Q: What does PBE+D3(BJ) give for TiSnTe4 (#10) (+2% uniaxial strain parallel to [010])?
A: The volume is 28.9 Å³ per atom.

Task: estimate the DFT (PBE) result for K3Mn2Cl7 (I4/mmm).
Answer: volume 27.4 Å³ per atom

Q: What does DFT (r2SCAN) give for W2MoN3 (Amm2)?
A: The volume is 10.2 Å³ per atom.

Task: estimate the AM05 result for Pt.
Answer: volume 14.9 Å³ per atom
As measured, Pt (Fm-3m) has a volume of 15.09 Å³/atom (diffraction).

Q: What does DFT (PBE) give for AgCoAl3 (R3m)?
A: The volume is 15.3 Å³ per atom.

Q: What does DFT (LDA) give for BiSbSe3 (R3m)?
A: The volume is 26.4 Å³ per atom.

Task: estimate the DFT (PBE) result for HfSiC2 (#6).
Answer: volume 12.4 Å³ per atom

Task: estimate the SevenNet-0 (machine-learned potential) result for L12 FePt3 (#221) (remark: not the ground state).
Answer: volume 14.6 Å³ per atom
Experiment gives it a volume of 14.42 Å³/atom (diffraction).

Q: What does PET-OMat-S (machine-learned potential) give for Cd8S5Se3 (#156)?
A: The volume is 27.5 Å³ per atom.

Q: What does DFT (PBEsol) give for CaNi4O8 (#166)?
A: The volume is 11.7 Å³ per atom.

Q: What does rigid-ion Morse (force field) give for rock-salt SrO (P = 20 GPa)?
A: The volume is 14.4 Å³ per atom.
When SrO (Fm-3m) at ambient pressure is measured, the volume is 17.19 Å³/atom (298 K, diffraction).

Task: estimate the EAM (force field) result for CoAgCuAl (#119) (+2% (001) biaxial strain).
Answer: volume 14.6 Å³ per atom